{"formula": "yttrium oxyorthogermanate", "sg": "Cmc2₁, No. 36", "case": "+1% (001) biaxial strain", "xc": "DFT (PBEsol)", "mean atomic volume [Å³/atom]": 13.4, "experiment": "unstrained Y2GeO5 (C2/c): volume = 14.09 Å³/atom (300 K, diffraction)"}
{"formula": "CdPbSeTe", "sg": "P3m1, No. 156", "case": "at 3 GPa", "xc": "r2SCAN+D3(BJ)", "mean atomic volume [Å³/atom]": 30.7}
{"formula": "ZrLiSi", "sg": "P6̄m2, No. 187", "xc": "PET-OMAD-S (machine-learned potential)", "mean atomic volume [Å³/atom]": 15.7}
{"formula": "VAgGa₂", "sg": "P4/mmm, No. 123", "xc": "AM05", "mean atomic volume [Å³/atom]": 14.8}
{"formula": "chalcopyrite cadmium germanium diphosphide", "sg": "I4̄2d, No. 122", "case": "uniaxially strained by -0.5% along [001]", "xc": "PET-OMat-S (machine-learned potential)", "mean atomic volume [Å³/atom]": 23.1, "experiment": "unstrained CdGeP2 (I-42d): volume = 22.15 Å³/atom (diffraction)"}
{"formula": "RbAlPH", "sg": "P6₃mc, No. 186", "case": "+3% (0001) biaxial strain", "xc": "SCAN", "mean atomic volume [Å³/atom]": 22.5}
{"formula": "ordered Mg₀.₅Zn₀.₅Se", "sg": "P3m1, No. 156", "xc": "r2SCAN meta-GGA", "mean atomic volume [Å³/atom]": 24.5}
{"formula": "Nb₄CN", "sg": "P3̄m1, No. 164", "xc": "vdW-DF-C09", "mean atomic volume [Å³/atom]": 13.7}
{"formula": "Sc₂Ti₂O₇", "sg": "C2/m, No. 12", "xc": "DFT (PBEsol)", "mean atomic volume [Å³/atom]": 12.9}
{"formula": "PdNi₂Al", "sg": "P4/mmm, No. 123", "xc": "HSE06 hybrid DFT", "mean atomic volume [Å³/atom]": 12.7}
{"formula": "Sc4Ir2Pt", "sg": "R-3m", "xc": "HSE06 hybrid DFT", "mean atomic volume [Å³/atom]": 18.8}
{"formula": "MgZn₂F₆", "sg": "P3̄1m, No. 162", "xc": "vdW-DF-cx", "mean atomic volume [Å³/atom]": 11.5}
{"formula": "1T-hafnium(IV) sulfide", "sg": "P3̄m1, No. 164", "case": "uniaxially strained by +1.5% along [112̄0]", "xc": "r2SCAN+rVV10", "mean atomic volume [Å³/atom]": 22.4}
{"formula": "carborundum", "sg": "P4₂/mnm, No. 136", "case": "-0.8% (001) biaxial strain", "xc": "GFN1-xTB (tight binding)", "mean atomic volume [Å³/atom]": 11.7, "experiment": "unstrained SiC (R3m): volume = 10.35 Å³/atom (diffraction)"}
{"formula": "LaCoP", "sg": "I4₁md, No. 109", "case": "+1.6% (001) biaxial strain", "xc": "r2SCAN+SOC", "mean atomic volume [Å³/atom]": 19.1}
{"formula": "ordered Sc₀.₅In₀.₅N", "sg": "Cm, No. 8", "xc": "r2SCAN meta-GGA", "mean atomic volume [Å³/atom]": 14.9}